La3Ga4 (space group Immm) / SG4 / mean atomic volume 25 A^3/atom
Y2Ni6Al3Tl (space group C2/m) / PET-OMat-S (machine-learned potential) / mean atomic volume 16 A^3/atom
ordered BaTe0.75Se0.25 (space group Im-3m) / MS-PBEl / mean atomic volume 37 A^3/atom
Sr2CuO2F2 (space group Fmmm) / SevenNet-l3i5 (machine-learned potential) / mean atomic volume 15 A^3/atom
Mn4Co3Ni (space group P4/mmm) / MEAM (force field) / mean atomic volume 11 A^3/atom
Mn3Ni (space group P63/mmc) / PET-OMat-S (machine-learned potential) / mean atomic volume 11 A^3/atom
Zn2Lu2AlGaSe2Te6 (space group P1) / HSE06 / mean atomic volume 33 A^3/atom
Mg3La2YZn6In3 (space group F222) / MACE-MPA-0 (machine-learned potential) / mean atomic volume 22 A^3/atom
RbLiBr2 (space group P4/nmm) / PBEsol / mean atomic volume 30 A^3/atom; vs expt.: RbLiBr2 (Cmcm): volume 31.56 Å³/atom (diffraction)
ScBiGa4Al2N8 (space group Pm) / PBEsol / mean atomic volume 12 A^3/atom
RhPt2Al3 (space group P4/mmm) / PBEsol / mean atomic volume 14 A^3/atom
AuAlGeSe4 (space group C2) / PBEsol / mean atomic volume 24 A^3/atom
CoIr7Ge8 (space group R3) / SevenNet-0 (machine-learned potential) / mean atomic volume 16 A^3/atom
K2NiF4-type Ca2SiO4 (space group I4/mmm) / SG4 / mean atomic volume 11 A^3/atom; vs expt.: Ca2SiO4 (P21/c): volume 12.36 Å³/atom (diffraction)
TaSn3S6Se2 (space group Pm) / rev-vdW-DF2 / mean atomic volume 24 A^3/atom
Cu2GeSTeSe (space group P1) / PBEsol / mean atomic volume 22 A^3/atom
LaPd4AlIn (space group I-4m2) / vdW-DF2 / mean atomic volume 20 A^3/atom
Co6Cu (space group C2/m) / r2SCAN / mean atomic volume 11 A^3/atom
orthorhombic ZnGeN2 (space group Pna21) / SevenNet-0 (machine-learned potential) / mean atomic volume 12 A^3/atom; vs expt.: volume 11.40 Å³/atom (diffraction)
Tl2ZnSnSe4 (space group I-42m) / PET-OMat-S (machine-learned potential) / mean atomic volume 29 A^3/atom
Au6Ag2In (space group C2/m) / PET-OMAD-S (machine-learned potential) / mean atomic volume 17 A^3/atom
wolframite-type ScNbO4 / r²SCAN+D3(BJ)-ATM / mean atomic volume 12 A^3/atom
Cs2AlF5 (space group P4/mmm) / SevenNet-l3i5 (machine-learned potential) / mean atomic volume 22 A^3/atom; vs expt.: Cs2AlF5 (Pmn21): volume 19.29 Å³/atom (295 K, diffraction)
Zn2In2S5 (space group R3m) / PET-OMAD-S+D3(BJ) (machine-learned potential) / mean atomic volume 21 A^3/atom; vs expt.: volume 22.00 Å³/atom (diffraction)